Calculated properties

Crystal	Symmetry	System	Functional	Remark	Result	experimental value
SrY2S3(11-20) surface	P-3m1	4.0 Å film	SevenNet-l3i5 (machine-learned potential)	-	surface energy 0.83 J m-2	-
YAlCO(11-20) surface	R-3m	3.4 Å film	HSE06	-	calculated band gap E_g 1.81 eV	-
CaScCuSe3	P21/m	(001) surface, 16.9 Å film	HISS	-	EA 4.06 eV	-
Ir5GaAl4	P4/mmm	neutral iridium-on-aluminum antisite defect (site 2 of 2), 40-atom cell, from the pure elements	r2SCAN	-	formation energy E_f 3.99 eV	-
CsVI3	P6_3/mmc	-	PBEsol+U	not the ground state	net magnetization 0.60 Bohr magnetons per atom	-
Hf5ZrC3N3	Amm2	neutral Zr-on-Hf antisite (next to 4 C and 2 N), 24-atom cell	PBEsol	-	density of states within about 0.4 eV of the Fermi energy 0.228 states/eV per atom	-
CsRbBi2S4(100) surface	C2	11.8 Å film	PBEsol	-	EA 3.18 eV	-
YMn2Pd9	P4/mmm	Zn substituting for Pd (site 2 of 4), 1 in 18	PBEsol	not the ground state	energy of substitution -0.84 eV	-
NbIrIn	P-62m	-	MS1	-	density of states within about 0.2 eV of the Fermi energy 0.411 states/eV per atom	-
Zn3V2O8	Cmce	C substituting for Zn (site 2 of 2), 1 in 6	PBEsol0	doubtful	calculated width of the largest electronic gap close to E_F 2.902 eV	undoped Zn3V2O8 (Cmce): band gap = 2.96 eV (powder, UV-vis absorption edge with integrating sphere)
CsTl2NbTe2Se2	Fmm2	-	HSE06	-	calculated band gap E_g 1.99 eV	-
IrAsTe(100) surface	P2_1/c	12.4 Å film	LDA	-	EA 4.49 eV	-
PdCuBr6	C2/m	ultrathin sheet, 1 layer	PET-OMat-S (machine-learned potential)	doubtful: it includes the strain energy of another functional's geometry	formation energy -0.37 eV atom⁻¹	-
Au2Ni3Sn2	R-3m	-	MACE-MPA-0 (machine-learned potential)	without LO-TO splitting	maximum zone-center phonon frequency (no LO-TO splitting) 208 cm^-1	-
Hf2SiGeO8	I-4m2	-	SOGGA	-	V/N 11.1 Å³/atom	-
Zr3N2(100) surface	Immm	9.8 Å film	HSE06	-	calculated band gap E_g 0.00 eV	-
Mg2GeO4	P-3m1	-	r2SCAN	-	formation energy -2.50 eV atom⁻¹	-
Hf3ZrIr4Ni4	Cm	-	HSE06	-	density of states within about 0.4 eV of the Fermi energy 0.523 states/eV per atom; ΔE_mix vs. Cmcm HfIrNi and Cmcm ZrIrNi 0.161 meV atom⁻¹	-
YAgIn5	P4/mmm	substitutional zinc impurity at the indium site (12-fold site), 1 in 20	r2SCAN	-	density of states within about 0.4 eV of the Fermi energy 0.386 states/eV per atom	-
Sn5Ge7	P3	-	HSE12s	-	density of states within about 0.4 eV of the Fermi energy 0.044 states/eV per atom	-
cubic Rb3Bi	-	-	HSE06	-	formation energy -0.36 eV atom⁻¹	-
BaAgBi(100) surface	P4/nmm	12.4 Å film	r2SCAN	-	surface energy 0.56 J m-2	-
Hf2Si	I4/mcm	(100) surface, 13.0 Å film	HISS	doubtful: it includes the strain energy of another functional's geometry	surface energy 2.92 J m-2	-
Sr3As2(0001) surface	P-3m1	6.7 Å film	HSE06+BSE	-	binding energy E_bind of the lowest momentum-direct exciton 0.572 eV; lowest dipole-allowed exciton energy 1.608 eV	-